At the MACE-MPA-0 (machine-learned potential) level, triclinic ordered Ba₂HgAs₀.₅P₁.₅ (space group P1, No. 1) (Cm configuration, 44% heteroatomic pairs) shows an average volume per atom of 31.8 Å^3/atom.
At the PET-OMat-S (machine-learned potential) level, orthorhombic RhPt₅ (space group Cmmm, No. 65) shows an average volume per atom of 15.4 Å^3/atom.
According to r2SCAN+D3(BJ), C16F8I2 (space group P21/c) (at 8 GPa) has an average volume per atom of 11.6 Å^3/atom. In the lab, C16F8I2 (P21/c) at ambient pressure shows a volume of 15.33 Å³/atom (123 K, diffraction).
At the SevenNet-l3i5 (machine-learned potential) level, hexagonal BaNi₂Ge (space group P6₃/mmc, No. 194) shows an average volume per atom of 21.2 Å^3/atom.
At the DFT-r2SCAN level, Ni8PdAuSn2 (space group P-1) (at 7.5 GPa) shows an average volume per atom of 12.4 Å^3/atom.
According to PET-OMat-S (machine-learned potential), cubic ordered Sn₀.₃₇₅Ge₀.₆₂₅ (space group P4̄3m, No. 215) has an average volume per atom of 28.5 Å^3/atom.
According to DFT-PBEsol, orthorhombic CuAlTe₂ (space group Pmn2₁, No. 31) has an average volume per atom of 27.1 Å^3/atom.
At the rVV10 level, trigonal ordered ReSnS₃.₅Se₀.₅ (space group P3m1, No. 156) shows an average volume per atom of 21.4 Å^3/atom.
At the DFT-PBEsol level, tetragonal Co₄Ni₄N (space group I4/mmm, No. 139) (+3.6% strain applied along the [001] axis) shows an average volume per atom of 10.1 Å^3/atom.
According to SCAN+rVV10, trigonal ZrTaSTe₃ (space group P3m1, No. 156) (under biaxial strain of -1.5% in the (0001) plane) has an average volume per atom of 26.0 Å^3/atom.
At the r2SCAN+SOC level, VRh (space group P4/mmm) shows an average volume per atom of 13.4 Å^3/atom. When it is measured, the volume is 13.58 Å³/atom (diffraction).
At the DFT-PBEsol level, hexagonal UHg₂ (space group P6/mmm, No. 191) (under biaxial strain of +1.2% in the (0001) plane) shows an average volume per atom of 22.2 Å^3/atom. Experiment gives unstrained UHg2 (P6/mmm) a volume of 23.00 Å³/atom (diffraction).